As measured, CuInSe2 (I-42d) at ambient pressure has a highest zone-centre phonon of 212 cm⁻¹ (unpolarised far-infrared reflectivity).
Q: What does DFT-LDA give for chalcopyrite CuInSe2 [I-42d] (at 2 GPa) (remark: without LO-TO splitting)?
A: The highest-frequency Γ mode without LO–TO splitting is 233 cm⁻¹.

Task: estimate the PET-OMat-S (machine-learned potential) result for rhombohedral Ni3O6Se [R3] (remark: without LO-TO splitting).
Answer: highest-frequency Γ mode without LO–TO splitting 627 cm⁻¹

Task: estimate the PET-OMat-S (machine-learned potential) result for dhcp Al [P63/mmc] (+1% biaxial strain in the (0001) plane) (remark: without LO-TO splitting).
Answer: highest-frequency Γ mode without LO–TO splitting 299 cm⁻¹

Q: What does PET-OMAD-S (machine-learned potential) give for tetragonal ordered InP0.75As0.25 [I-42m] (remark: without LO-TO splitting)?
A: The highest-frequency Γ mode without LO–TO splitting is 327 cm⁻¹.

Task: estimate the MACE-MPA-0 (machine-learned potential) result for orthorhombic HfLiZr2 [Pmm2] (remark: without LO-TO splitting).
Answer: highest-frequency Γ mode without LO–TO splitting 305 cm⁻¹

Task: estimate the MACE-MPA-0 (machine-learned potential) result for monoclinic Ni5Pd3 [P2/m] (remark: without LO-TO splitting).
Answer: highest-frequency Γ mode without LO–TO splitting 262 cm⁻¹

Task: estimate the PET-OMAD-S+D3(BJ) (machine-learned potential) result for KAgZrS3 [Cmcm] (remark: without LO-TO splitting).
Answer: highest-frequency Γ mode without LO–TO splitting 330 cm⁻¹

When unstrained BaTiO3 (tetragonal perovskite, P4mm) is measured, the highest zone-centre phonon is 520 cm⁻¹ (powder, 300 K, Raman spectroscopy).
Task: estimate the r2SCAN meta-GGA result for cubic barium titanium oxide (+1% uniaxial deformation along [110], cell otherwise fixed) (remark: without LO-TO splitting).
Answer: highest-frequency Γ mode without LO–TO splitting 470 cm⁻¹

Task: estimate the GGA-PBE result for rhombohedral CdLi2Mn3O8 [R-3m] (remark: without LO-TO splitting).
Answer: highest-frequency Γ mode without LO–TO splitting 625 cm⁻¹

Task: estimate the rSCAN result for a sheet of C (remark: without LO-TO splitting).
Answer: highest-frequency Γ mode without LO–TO splitting 1612 cm⁻¹

Q: What does PET-OMat-S (machine-learned potential) give for GdYAs2 [R-3m] (remark: without LO-TO splitting)?
A: The highest-frequency Γ mode without LO–TO splitting is 181 cm⁻¹.

Task: estimate the DFT-LDA result for GaNi2Al [Fm-3m] (remark: without LO-TO splitting).
Answer: highest-frequency Γ mode without LO–TO splitting 322 cm⁻¹

Task: estimate the PET-MAD-S 1.6 (machine-learned potential) result for Ir2Pd2AlAs [P4mm] (remark: without LO-TO splitting).
Answer: highest-frequency Γ mode without LO–TO splitting 425 cm⁻¹

Q: What does GGA-PBEsol give for a sheet of GeSSe (-1% biaxial strain in its plane) (remark: doubtful: the k-mesh, or the interpolation on it, may be too coarse; without LO-TO splitting)?
A: The highest-frequency Γ mode without LO–TO splitting is 365 cm⁻¹.

Q: What does GGA-PBEsol give for PtTe2 [P-3m1] (-1% biaxial strain in the (10-10) plane) (remark: without LO-TO splitting)?
A: The highest-frequency Γ mode without LO–TO splitting is 178 cm⁻¹.

Task: estimate the PET-OMAD-S (machine-learned potential) result for rhombohedral Al2Ga3InN6 [R3] (remark: without LO-TO splitting).
Answer: highest-frequency Γ mode without LO–TO splitting 715 cm⁻¹

Q: What does DFT-LDA give for orthorhombic HfO4Sn [Cmmm] (-1.5% uniaxial deformation along [010]) (remark: without LO-TO splitting)?
A: The highest-frequency Γ mode without LO–TO splitting is 798 cm⁻¹.

Task: estimate the PW91 result for GeZrN2 [P-6m2] (remark: without LO-TO splitting).
Answer: highest-frequency Γ mode without LO–TO splitting 556 cm⁻¹

Q: What does PET-OMat-S (machine-learned potential) give for monoclinic ordered NiGe0.5Si0.5 [P2_1/m] (remark: without LO-TO splitting)?
A: The highest-frequency Γ mode without LO–TO splitting is 374 cm⁻¹.

Q: What does GFN1-xTB (tight binding) give for AlB4N4As [Cm] (remark: without LO-TO splitting)?
A: The highest-frequency Γ mode without LO–TO splitting is 1342 cm⁻¹.

Task: estimate the GGA-PBEsol result for tetragonal FeLaSi [P4/nmm] (remark: without LO-TO splitting).
Answer: highest-frequency Γ mode without LO–TO splitting 390 cm⁻¹

Task: estimate the r2SCAN meta-GGA result for a sheet of GeO (germanium(II) oxide) (remark: without LO-TO splitting).
Answer: highest-frequency Γ mode without LO–TO splitting 705 cm⁻¹

Task: estimate the GGA-PBE result for tetragonal Ge2HfO6Sn [P4/mmm] (remark: without LO-TO splitting).
Answer: highest-frequency Γ mode without LO–TO splitting 791 cm⁻¹

Task: estimate the SevenNet-l3i5 (machine-learned potential) result for tetragonal ordered Mg0.6Zn0.4S [I4/mmm] (remark: without LO-TO splitting).
Answer: highest-frequency Γ mode without LO–TO splitting 284 cm⁻¹

Q: What does rVV10 give for orthorhombic ordered CdS0.5Se0.5 [Pmn2_1] (lattice fixed to that of Sn2SSe) (remark: without LO-TO splitting)?
A: The highest-frequency Γ mode without LO–TO splitting is 242 cm⁻¹.

When Ge (Fd-3m) is measured, the highest zone-centre phonon is 300.7 cm⁻¹ (diamond, single crystal, 298 K, Raman scattering).
Q: What does PET-OMAD-S (machine-learned potential) give for Ge (germanium) (remark: without LO-TO splitting)?
A: The highest-frequency Γ mode without LO–TO splitting is 284 cm⁻¹.

Task: estimate the PBEsol+D3 result for tetragonal ordered Al0.5Ga0.5P [P-4m2] (remark: without LO-TO splitting).
Answer: highest-frequency Γ mode without LO–TO splitting 442 cm⁻¹

Q: What does PET-OMat-S (machine-learned potential) give for trigonal ordered Ge0.625Si0.375 [P3m1] (-3.6% uniaxial deformation along [0001]) (remark: without LO-TO splitting)?
A: The highest-frequency Γ mode without LO–TO splitting is 465 cm⁻¹.

Experiment gives Mg2SiO4 (Pnma) a highest zone-centre phonon of 975 cm⁻¹ (293 K, polarized Raman spectroscopy).
Q: What does GGA-PBEsol give for forsterite (dimagnesium silicate) [Pnma] (remark: without LO-TO splitting)?
A: The highest-frequency Γ mode without LO–TO splitting is 965 cm⁻¹.

Task: estimate the GGA-PBEsol result for trigonal Al2BiP [P3m1] (remark: without LO-TO splitting).
Answer: highest-frequency Γ mode without LO–TO splitting 414 cm⁻¹

Task: estimate the PET-OMAD-S (machine-learned potential) result for tetragonal AsGa2N [P-4m2] (remark: without LO-TO splitting).
Answer: highest-frequency Γ mode without LO–TO splitting 471 cm⁻¹

Q: What does SevenNet-l3i5+D3(BJ) (machine-learned potential) give for orthorhombic ordered Mg0.8Cd0.2O [Immm] (remark: without LO-TO splitting)?
A: The highest-frequency Γ mode without LO–TO splitting is 615 cm⁻¹.